DFT results

## HfTaN$_2$ in P$\bar{3}$m1
DFT (PBEsol) results
a-axis length: 2.980 Å
lattice parameter c: 5.801 Å
volumetric mass density: 14.42 g cm⁻³
avg. NN distance r$_{NN}$: 2.237 Å

## CoNi3Si8 in Cmmm, +1.5% uniaxial strain along [010]
DFT (PBEsol) results
a-axis length: 7.540 Å
b lattice parameter: 10.83 Å
lattice parameter c: 3.775 Å
volumetric mass density: 4.953 g cm⁻³
avg. NN distance r$_{NN}$: 2.304 Å
minimum first-shell coordination distance d$_{min}$ of Co: 2.291 Å

## CdMnTe$_2$ in Cm, -0.75% biaxial strain in the (001) plane
DFT (PBEsol) results
a-axis length: 7.642 Å
b lattice parameter: 4.479 Å
lattice parameter c: 7.782 Å
volumetric mass density: 5.575 g cm⁻³
avg. NN distance r$_{NN}$: 2.697 Å
minimum first-shell coordination distance d$_{min}$ of Cd: 2.784 Å

## AlBN$_2$ in P$\bar{6}$m2
PBE+D3(BJ) results
a-axis length: 2.870 Å
lattice parameter c: 20.71 Å
volumetric mass density: 2.219 g cm⁻³
avg. NN distance r$_{NN}$: 1.657 Å

## Pb2MgMoO6 in I4/m, -3% biaxial strain in the (001) plane
DFT (PBE) results
a-axis length: 5.477 Å
lattice parameter c: 8.398 Å
volumetric mass density: 8.315 g cm⁻³
avg. NN distance r$_{NN}$: 2.078 Å
minimum first-shell coordination distance d$_{min}$ of Mo: 1.911 Å
longest Mo bond length in the first coordination shell: 1.980 Å

## In$_2$PAs in R3m
DFT (PBE) results
a-axis length: 4.294 Å
lattice parameter c: 21.05 Å
volumetric mass density: 4.972 g cm⁻³
avg. NN distance r$_{NN}$: 2.608 Å

## cubic strontium stannate in Pm$\bar{3}$m
DFT (r2SCAN) results
a-axis length: 4.067 Å
volumetric mass density: 6.279 g cm⁻³
avg. NN distance r$_{NN}$: 2.202 Å
experiment: SrSnO3 (orthorhombic, Pnma): density 6.56 g/cm³ (powder, X-ray density)

## kyawthuite (BiSbO4) in C2/c, +2% biaxial strain in the (001) plane
DFT (PBEsol) results
a-axis length: 12.24 Å
b lattice parameter: 5.035 Å
lattice parameter c: 5.405 Å
volumetric mass density: 8.223 g cm⁻³
avg. NN distance r$_{NN}$: 2.030 Å
minimum first-shell coordination distance d$_{min}$ of Bi: 2.180 Å
experiment: BiSbO4 (C2/c): b = 4.889 Å (powder XRD, on the paper's own axes)

## Cu$_6$In$_3$Al$_2$GaO$_{12}$ in P$\bar{3}$1m, -1% biaxial strain in the (0001) plane
DFT (PBE) results
a-axis length: 5.368 Å
lattice parameter c: 11.70 Å
volumetric mass density: 5.921 g cm⁻³
avg. NN distance r$_{NN}$: 1.918 Å
minimum first-shell coordination distance d$_{min}$ of Al: 1.994 Å
longest Al bond length in the first coordination shell: 1.994 Å

## Ni$_2$GeSi in Pmc2$_1$, -1.5% biaxial strain in the (001) plane
DFT (LDA) results
a-axis length: 3.344 Å
b lattice parameter: 5.495 Å
lattice parameter c: 5.229 Å
volumetric mass density: 7.540 g cm⁻³
avg. NN distance r$_{NN}$: 2.267 Å
minimum first-shell coordination distance d$_{min}$ of Ni: 2.244 Å

## SrCoSO$_2$ in P4/mmm
DFT (PBE) results
a-axis length: 3.943 Å
lattice parameter c: 4.708 Å
volumetric mass density: 4.777 g cm⁻³
avg. NN distance r$_{NN}$: 2.212 Å

## indium(III) antimonide in P4/mmm, at 1 GPa
DFT (PBEsol) results
a-axis length: 3.040 Å
lattice parameter c: 5.961 Å
volumetric mass density: 7.131 g cm⁻³
avg. NN distance r$_{NN}$: 2.981 Å
minimum first-shell coordination distance d$_{min}$ of In: 2.981 Å
longest In bond length in the first coordination shell: 3.040 Å
experiment: InSb (F-43m) at ambient pressure: density 5.789 g/cm³ (single crystal, 293 K)

## Sn$_2$GeSi$_5$ in Cmm2
DFT (PBEsol) results
a-axis length: 8.077 Å
b lattice parameter: 8.104 Å
lattice parameter c: 5.766 Å
volumetric mass density: 3.964 g cm⁻³
avg. NN distance r$_{NN}$: 2.441 Å

## Sr$_3$ReH$_7$ in P6$_3$/mmc, -1.5% uniaxial strain along [0001]
DFT (PBEsol) results
a-axis length: 5.452 Å
lattice parameter c: 12.70 Å
volumetric mass density: 4.633 g cm⁻³
avg. NN distance r$_{NN}$: 2.022 Å
minimum first-shell coordination distance d$_{min}$ of H: 1.791 Å
longest H bond length in the first coordination shell: 2.381 Å

## MoReS3Se in P3m1
PBE+D3(BJ) results
a-axis length: 3.172 Å
lattice parameter c: 24.31 Å
volumetric mass density: 7.172 g cm⁻³
avg. NN distance r$_{NN}$: 2.418 Å

## SiSn in Imm2
DFT (PBE) results
a-axis length: 4.286 Å
b lattice parameter: 7.422 Å
lattice parameter c: 7.387 Å
volumetric mass density: 4.150 g cm⁻³
avg. NN distance r$_{NN}$: 2.501 Å